Q: What does DFT-PBEsol give for rock-salt NaBr (uniaxially strained by -1% along [110]) (remark: without LO-TO splitting)?
A: The highest optical phonon frequency at Γ is 141 cm^-1.
Experiment gives NaBr (Fm-3m) a highest zone-centre phonon of 135 cm⁻¹ (film, far-infrared transmission).

Task: estimate the AM05 result for Rb3As in Fm-3m.
Answer: mean atomic volume 38.3 A^3/atom

Q: What does vdW-DF2 give for WPt5 in P2/m?
A: The mean atomic volume is 17.2 A^3/atom.

Q: What does DFT (r2SCAN) give for tetragonal RuSn₂ in I4/mcm, No. 140?
A: The E_f is -0.10 eV per atom.

Q: What does LMBJ give for monoclinic SrPdO₃ in C2/m, No. 12?
A: The electron effective mass m* is 1.79 m_0.

Task: estimate the PET-OMAD-S (machine-learned potential) result for GaSb (at p = 2 GPa).
Answer: mean atomic volume 27.4 A^3/atom

Task: estimate the optB88-vdW result for rhombohedral Hf₂Si₃C₄Ge in R3m, No. 160 (at p = 6 GPa).
Answer: theoretical energy gap 0.00 eV

Task: estimate the DFT (r2SCAN) result for hexagonal Zr₃Ga in P6₃/mmc, No. 194.
Answer: E_f -0.34 eV per atom

Q: What does DFT (r2SCAN) give for cubic Fr₂AgBiCl₆ in Fm3̄m, No. 225?
A: The ⟨ε_∞⟩ is 3.842, the orientationally averaged refractive index in the long-wavelength limit is 1.960 and the signed birefringence (n_ε − n_ω) is 0.000.

Task: estimate the LDA (VWN) result for tetragonal Cu₂NiCo in P4/mmm, No. 123.
Answer: DOS within ~0.2 eV of E_F 1.575 states/eV per atom, average Fermi velocity 1.914 10⁵ m/s, degree of spin polarisation around E_F -75.69 % and maximum spin magnetic moment on a single atom 1.555 μB

Q: What does rev-vdW-DF2 give for AuSnSb2 in Cmmm?
A: The mean atomic volume is 27.3 A^3/atom.

Task: estimate the PET-OMat-S+D3(BJ) (machine-learned potential) result for rhombohedral CdO in R3m, No. 160 (uniaxially strained by -2% along [0001]).
Answer: mean atomic volume 16.6 A^3/atom
Measurements on unstrained CdO (Fm-3m) find a volume of 12.94 Å³/atom (diffraction).

Task: estimate the DFT-PBEsol result for monoclinic HgAsOSe in C2, No. 5 (remark: doubtful).
Answer: electron effective mass m* 0.82 m_0

Task: estimate the MACE-MPA-0+D3(BJ) (machine-learned potential) result for monoclinic Mg₂BrI₃ in Pm, No. 6 (uniaxially strained by -3% along [010]).
Answer: lowest optical phonon frequency at Γ (imaginary shown as negative) 61.10 cm^-1

Q: What does PET-OMAD-S (machine-learned potential) give for rhombohedral In₂Al₃Sb₄As in R3m, No. 160?
A: The E_f is -0.12 eV per atom.

Q: What does hybrid DFT (HSE06) give for orthorhombic Ta₂O₅ in Cmmm, No. 65 (sheared by +1.8% between the [100] and [010] axes)?
A: The theoretical minimum vertical band gap is 4.266 eV.
As measured, unstrained Ta2O5 (Amm2) has a band gap of 4.0 eV (powder, diffuse reflectance).

Q: What does r²SCAN+rVV10 give for Ga4BiAs3 in P-43m?
A: The theoretical energy gap is 0.00 eV.

Task: estimate the BLYP result for A15 V3Au in Pm-3n.
Answer: theoretical energy gap 0.00 eV
When it is measured, the band gap is 0 eV (A15, a metal, no gap).

Q: What does hybrid DFT (HSE06) give for ZnSc4C2S in P-6m2?
A: The theoretical energy gap is 0.00 eV.

Task: estimate the hybrid DFT (HSE06) result for tetragonal HfTiMnRh in P4mm, No. 99.
Answer: mean atomic volume 15.0 A^3/atom

Task: estimate the DFT (r2SCAN) result for monoclinic SrBi₂O₄ in C2/m, No. 12 (remark: without LO-TO splitting).
Answer: highest optical phonon frequency at Γ 515 cm^-1

Task: estimate the PET-OMat-S (machine-learned potential) result for tetragonal Mg₂Sc₂Cu₄B in I4/mmm, No. 139.
Answer: E_f -0.02 eV per atom

Q: What does rVV10 give for rhombohedral CaMgAsCl in R3̄m, No. 166 (at p = 3 GPa) (remark: without LO-TO splitting)?
A: The highest optical phonon frequency at Γ is 295 cm^-1.

Q: What does DFT (r2SCAN) give for tetragonal FrCsAt₂ in P4/mmm, No. 123 (remark: doubtful)?
A: The hole effective mass (harmonic mean over directions) is 0.896 m_0.